Calculated properties

At the DFT-LDA level, ordered Mg₀.₈₇₅Zn₀.₁₂₅O in #65 (-2.25% uniaxial strain parallel to [100]) shows a lattice parameter along the a axis of 5.765 Å, a lattice constant b of 11.83 Å, a lattice parameter c of 4.196 Å, a crystallographic density D_x of 4.219 g/cm^3, a mean distance to the closest neighbouring atom of 2.060 Å and a shortest bond length from O to its first coordination sphere of 2.052 Å. At the SevenNet-l3i5 (machine-learned potential) level, ordered Ge₁.₅Si₁.₅N₄ in #6 ((100) plane strained biaxially by -0.5%) shows an energy difference ΔE with respect to the unstrained lattice of 0.653 meV atom⁻¹ and an avg. in-plane stress (+ = tension) of -1.802 GPa. At the r2SCAN meta-GGA level, a two-dimensional (2D) nanosheet of GaSe (gallium monoselenide) (under an in-plane biaxial strain of +4%) shows a computed smallest direct gap of 1.671 eV. According to PET-OMat-S (machine-learned potential), PbSnSe2 in R-3m has a C44 of 38.39 GPa, a Poisson's ratio (Hill) of 0.285, a longitudinal acoustic velocity (polycrystalline average) of 3.321 km/s, a transverse elastic wave velocity in the polycrystal of 1.819 km/s and a Debye temperature (elastic) of 196.8 K. At the PBE+D3(BJ) level, SbB5N6 in P3m1 shows a ΔH_f of -0.50 eV per atom. According to DFT (PBEsol), cristobalite-type boron orthophosphate has a lowest zone-centre optic mode frequency (negative when imaginary) of 224.2 cm^-1, an average ε_∞ of 2.647, a long-wavelength refractive index n_∞ averaged over polarisation directions of 1.627 and a n_e − n_o of 0.006. Measurements on BPO4 (I-4) find an electronic permittivity of 2.7 (tetragonal I-4, single crystal, in the basal plane, 300 K, FTIR reflectivity), a refractive index of 1.597 (high-cristobalite type, at 589 nm, mean index) and a size of the birefringence of 0.0056 (at 589 nm). At the optB88-vdW level, ordered Hf₀.₅Ti₀.₅Cl₄ in #3 (+3% uniaxial strain parallel to [001]) shows a volume per atom of 26.0 Å^3/atom. According to DFT (PBEsol), In₂AlP₂Sb in #44 (at the lattice parameters of In₂AlAs₂Sb) has a lowest zone-centre optic mode frequency (negative when imaginary) of 52.75 cm^-1. At the DFT (PBE) level, YLuSi₂O₇ in #5 shows a shortest bond length from O to its first coordination sphere of 1.640 Å and a longest center-to-vertex distance in the O coordination polyhedron of 1.650 Å. According to HSE06@PBE, In2GaP3 in I-4m2 (-2% biaxial strain in the (001) plane) has a computed smallest direct gap of 1.647 eV. According to MACE-MPA-0 (machine-learned potential), Sc₂GaAlO₆ in #187 (+1.2% uniaxial strain parallel to [112̄0]) has an energy difference ΔE with respect to the unstrained lattice of 0.967 meV atom⁻¹ and a uniaxial stress (+ tensile, − compressive) of 2.322 GPa. According to DFT (PBE), Pb₂MgMoO₆ in #87 ((001) plane strained biaxially by -3%) has a CBM effective mass of 1.11 m_0. At the DFT (PBEsol) level, Zr₂Ni in #140 shows a ΔH_f of -0.34 eV per atom. As measured, it has a formation enthalpy of -93.5 kJ/mol (by direct synthesis calorimetry). At the Stillinger-Weber (force field) level, ordered Cd₀.₂Hg₀.₈S in #160 shows a K_0 of 67 GPa. According to MACE-MPA-0 (machine-learned potential), NaLaTi₂O₆ (sodium lanthanum titanate) in #123 (remark: without LO-TO splitting) has an ω_max(Γ) of 781 cm^-1. At the PET-OMAD-S (machine-learned potential) level, ordered Ga₀.₅Al₀.₅N in #156 shows a volume per atom of 10.9 Å^3/atom. According to DFT (PBE), K₂NaCl₃ in #164 ((0001) plane strained biaxially by +1.2%) has a lattice parameter along the a axis of 4.381 Å, a lattice parameter c of 10.59 Å, a crystallographic density D_x of 1.957 g/cm^3, a mean distance to the closest neighbouring atom of 3.055 Å, a shortest bond length from K to its first coordination sphere of 3.154 Å and a longest center-to-vertex distance in the K coordination polyhedron of 3.155 Å. According to r2SCAN meta-GGA, Be₃MgO₄ in #121 ((100) plane strained biaxially by -1.5%) has a volume per atom of 7.8 Å^3/atom. According to revTPSS, Ga₃NPAs in #156 has an electronic DOS in a window of about ±0.2 eV centered on the Fermi energy of 0.089 states/eV per atom. According to DFT (PBEsol), K₄SnO₄ (potassium orthostannate) in #2 (-1.5% (001) biaxial strain, out-of-plane dimension fixed) (remark: doubtful) has a m_h* (harmonic average over directions) of 3.760 m_0. At the MACE-MPA-0 (machine-learned potential) level, Ta7W in Im-3m (+1.5% biaxial strain in the (001) plane) shows an energy difference ΔE with respect to the unstrained lattice of 5.719 meV atom⁻¹ and an avg. in-plane stress (+ = tension) of 3.250 GPa. At the DFT (PBEsol) level, Au₄In₇Sb in #38 shows a longest center-to-vertex distance in the Sb coordination polyhedron of 2.852 Å. At the SevenNet-0 (machine-learned potential) level, HfZrW₂Cr₂ in #44 (remark: without LO-TO splitting) shows an ω_max(Γ) of 198 cm^-1. At the HSE06@PBE level, Sr₂OCl₂ in #65 (at the lattice parameters of Sr₂OBr₂) shows a computed bandgap of 4.87 eV. According to HSE06@PBE, ordered GaTe₀.₂₅Se₀.₇₅ in #156 ((0001) plane strained biaxially by +0.5%) has a computed bandgap of 0.97 eV. According to GFN1-xTB (tight binding), PbSi₄C₅ in #160 has a computed smallest direct gap of 2.701 eV. At the DFT (PBEsol) level, CuCoPtNi in #47 shows an electronic DOS in a window of about ±0.2 eV centered on the Fermi energy of 1.365 states/eV per atom, an avg. Fermi velocity v_F of 2.302 10⁵ m/s, a DOS spin polarization near E_F of -68.68 % and a maximum spin magnetic moment on a single atom of 1.897 Bohr magnetons. According to DFT (PBEsol), a sheet of PbSeO3 has an ionization potential of 5.97 eV. At the DFT-LDA level, Cd2ZnI6 in P-3m1 shows a ΔH_f of -0.86 eV per atom. According to DFT (PBE), MnNi₂GaSn in #62 has a volume per atom of 14.9 Å^3/atom. According to DFT (PBEsol), ordered SnS₁.₇₅Se₀.₂₅ in #160 ((0001) plane strained biaxially by +2.4%) has a lattice parameter along the a axis of 7.572 Å, a lattice parameter c of 17.71 Å, a crystallographic density D_x of 4.409 g/cm^3, a mean distance to the closest neighbouring atom of 2.591 Å, a shortest bond length from Se to its first coordination sphere of 2.718 Å and a longest center-to-vertex distance in the Se coordination polyhedron of 2.718 Å. According to DFT (PBEsol), MnSe (manganese monoselenide) in #166 has a maximum spin magnetic moment on a single atom of 3.979 Bohr magnetons.